First-principles data

We ran r²SCAN on CaCuO<sub>2</sub> (Cmcm) and found that its lattice constant a is 3.310 Å, its cell parameter along the b axis is 15.69 Å, its cell parameter along the c axis is 3.839 Å, its ρ is 4.519 g/cm3, its mean NN distance is 1.995 Å and its minimum distance between any two atoms is 1.891 Å. We ran r²SCAN on magnesium ditelluride (MgTe<sub>2</sub>) (Pnnm) and found that its lattice constant a is 5.807 Å, its cell parameter along the b axis is 7.108 Å and its cell parameter along the c axis is 4.440 Å. We ran r²SCAN on cadmium incorporated on the zinc sublattice (CdZn) in AsInSeZn (R3m) (1 in 7) and found that its lattice constant a is 4.210 Å, its cell parameter along the c axis is 20.48 Å, its average distance from the dopant site to its 4 nearest neighbors is 2.683 Å and its change in cell volume per atom is 1.434 %. We ran PBEsol on In substituting for Ge in Mn3Ge (P63/mmc) (1 in 6) and found that its lattice constant a is 5.126 Å, its cell parameter along the c axis is 4.128 Å, its average distance from the dopant site to its 12 nearest neighbors is 2.630 Å and its change in cell volume per atom is 2.231 %. When chromium incorporated on the germanium sublattice (CrGe) in stannite CZGeS (1 in 5) is calculated with HSE06, the lattice constant a is 5.310 Å, the cell parameter along the c axis is 10.69 Å, the average distance from the dopant site to its 4 nearest neighbors is 2.225 Å and the change in cell volume per atom is -0.313 %. We ran r²SCAN on Au substituting for Co in Ta3Co (Pm-3n) (1 in 8) and found that its lattice constant a is 5.072 Å, its average distance from the dopant site to its 12 nearest neighbors is 2.897 Å and its change in cell volume per atom is 1.302 %. We ran r²SCAN on Bi substituting for Si (site 3 of 6) in Sn3GeSi6 (Cm) (1 in 18) and found that its lattice constant a is 7.202 Å, its cell parameter along the b axis is 4.160 Å, its cell parameter along the c axis is 16.99 Å, its average distance from the dopant site to its 4 nearest neighbors is 2.816 Å and its change in cell volume per atom is 2.718 %. We ran r²SCAN on silicon incorporated on the gallium sublattice (SiGa) (12-fold site) in Ga<sub>12</sub>PtY<sub>4</sub> (Im-3m) (1 in 24) and found that its lattice constant a is 8.565 Å, its average distance from the dopant site to its 12 nearest neighbors is 2.928 Å and its change in cell volume per atom is -0.246 %. When a 2D form of ReSeTe is calculated with HSE06, the lattice constant a is 6.796 Å, the cell parameter along the b axis is 6.991 Å and the thickness t measured between outermost atomic centres is 3.743 Å. When PdTe<sub>5</sub> (P2/m) is calculated with r²SCAN, the lattice constant a is 5.202 Å, the cell parameter along the b axis is 4.153 Å and the cell parameter along the c axis is 8.227 Å. We ran PBEsol on a P-on-Ni substitution (P_Ni) in BaNiO3 (P63mc) (25% P substitution) and found that its lattice constant a is 5.584 Å, its cell parameter along the c axis is 4.790 Å, its average distance from the dopant site to its 6 nearest neighbors is 1.721 Å and its change in cell volume per atom is -0.153 %. When MgPb<sub>2</sub>Se<sub>5</sub>Sn<sub>2</sub> (Imm2) is calculated with HSE06, the lattice constant a is 4.195 Å, the cell parameter along the b axis is 6.037 Å, the cell parameter along the c axis is 21.27 Å, the ρ is 6.603 g/cm3, the mean NN distance is 2.905 Å and the minimum distance between any two atoms is 2.783 Å. When Ca<sub>3</sub>O<sub>16</sub>S<sub>2</sub>Te<sub>3</sub>Zr<sub>3</sub> (P1) (close pair) is calculated with HSE06, the lattice constant a is 7.044 Å, the cell parameter along the b axis is 7.755 Å, the cell parameter along the c axis is 7.905 Å and the minimum S–S separation is 3.052 Å. We ran r²SCAN on Au<sub>2</sub>Ge<sub>2</sub>ScY (P3m1) and found that its lattice constant a is 4.374 Å, its cell parameter along the c axis is 7.157 Å, its ρ is 9.425 g/cm3, its mean NN distance is 2.704 Å and its minimum distance between any two atoms is 2.587 Å. We ran r2SCAN+D3(BJ) on ordered HfS<sub>0.25</sub>SeTe<sub>0.75</sub> (P1) and found that its lattice constant a is 3.808 Å, its cell parameter along the b axis is 6.596 Å and its cell parameter along the c axis is 13.45 Å. We ran PBEsol on palmierite-type Ba<sub>3</sub>Nb<sub>2</sub>O<sub>8</sub> (R-3m) and found that its lattice constant a is 6.010 Å and its cell parameter along the c axis is 21.17 Å. Measurements on it find a = 6.048, c = 21.289 Å (diffraction).